Simulation summary

Formula & Space group & Case & Functional & Remark & Highest optical phonon frequency at Γ [cm-1] & observed \\
\hline
tetragonal B7NP6 & I-4m2, tetragonal & - & GFN1-xTB (tight binding) & without LO-TO splitting & 862 & - \\
rhombohedral Ga7P2AsSb4 & R3m, rhombohedral & - & PET-OMAD-S (machine-learned potential) & without LO-TO splitting & 341 & - \\
CaSnN2 & Pmmn & - & GGA-PBEsol & without LO-TO splitting & 720 & - \\
tetragonal Sc5IrGa2 & I4/mmm, tetragonal & - & MACE-MPA-0 (machine-learned potential) & without LO-TO splitting & 232 & - \\
cubic Rb2MgHgF6 & Fm-3m, cubic & - & r²SCAN & without LO-TO splitting & 502 & - \\
rhombohedral LaPdCuZn & R3m, rhombohedral & - & GGA-PBEsol & without LO-TO splitting & 206 & - \\
monoclinic Ag9Cu & C2/m, monoclinic & - & PET-OMat-S (machine-learned potential) & without LO-TO splitting & 173 & - \\
tetragonal Ba2CaTcO6 & I4/m, tetragonal & - & r²SCAN & without LO-TO splitting & 784 & - \\
rhombohedral KB2AsO6 & R-3, rhombohedral & - & GGA-PBEsol & without LO-TO splitting & 1216 & - \\
TaPt3 & Fm-3m & - & PBEsol+SOC & without LO-TO splitting & 158 & - \\
cubic TiCu4Cd & F-43m, cubic & - & HSE06 & without LO-TO splitting & 328 & - \\
CuSbSeTe & R-3m & - & PET-OMat-S+D3(BJ) (machine-learned potential) & without LO-TO splitting & 184 & - \\
tetragonal MgAg2SnS4 & I-42m, tetragonal & - & PET-OMAD-S (machine-learned potential) & without LO-TO splitting & 337 & - \\
IrHgSe4 & P2/m & - & SevenNet-0 (machine-learned potential) & without LO-TO splitting & 195 & - \\
monoclinic Y4N2STe2 & C2/m, monoclinic & - & PET-MAD-S 1.6 (machine-learned potential) & without LO-TO splitting & 635 & - \\
tetragonal CoIr2Ni3Si6 & P4mm, tetragonal & - & MACE-MPA-0 (machine-learned potential) & without LO-TO splitting & 351 & - \\
tetragonal HfNb2N & P4/nmm, tetragonal & - & PET-OMAD-S (machine-learned potential) & without LO-TO splitting & 527 & - \\
ScPb2TaO6 & I4/m & - & GGA-PBEsol & without LO-TO splitting & 809 & ScPb2TaO6 (Fm-3m): highest zone-centre phonon 830 cm⁻¹ (Raman scattering) \\
Pt2ZnGa2 & P-3m1 & - & PET-OMat-S (machine-learned potential) & without LO-TO splitting & 207 & - \\
tetragonal MnFeCo4Ga2 & P4/mmm, tetragonal & - & MACE-MPA-0 (machine-learned potential) & without LO-TO splitting & 274 & - \\
IrCo6Pt & P-6m2 & - & GGA-PBEsol & without LO-TO splitting & 274 & - \\
rhombohedral GaAl6N4As3 & R3m, rhombohedral & - & PET-MAD-S 1.6 (machine-learned potential) & without LO-TO splitting & 751 & - \\
trigonal ScTiGeN & P-3m1, trigonal & - & PET-MAD-S 1.6 (machine-learned potential) & without LO-TO splitting & 545 & - \\
RhPt6Ag3 & P3m1 & - & MACE-MPA-0 (machine-learned potential) & without LO-TO splitting & 173 & - \\
cubic LuNi4Cu3O12 & Im-3, cubic & - & SevenNet-0 (machine-learned potential) & without LO-TO splitting & 522 & - \\
tetragonal WRhNi2 & P4/mmm, tetragonal & - & PET-OMat-S (machine-learned potential) & without LO-TO splitting & 228 & - \\
tetragonal Ti8CuPdZn2 & I4/mmm, tetragonal & - & GGA-PBEsol & without LO-TO splitting & 295 & - \\
rhombohedral COTe & R3m, rhombohedral & at a pressure of 1 GPa & rVV10 & without LO-TO splitting & 1868 & - \\
cubic Ba2MgSeO6 & Fm-3m, cubic & - & GGA-PBEsol & without LO-TO splitting & 668 & - \\
orthorhombic Li2NbO3 & Immm, orthorhombic & - & MACE-MPA-0 (machine-learned potential) & without LO-TO splitting & 517 & - \\
Rh4Ir & R-3m & - & PET-OMat-S (machine-learned potential) & without LO-TO splitting & 227 & - \\
orthorhombic InBr & Cmcm, orthorhombic & biaxially strained by -1.5% in the (010) plane & GGA-PBEsol & without LO-TO splitting & 99 & - \\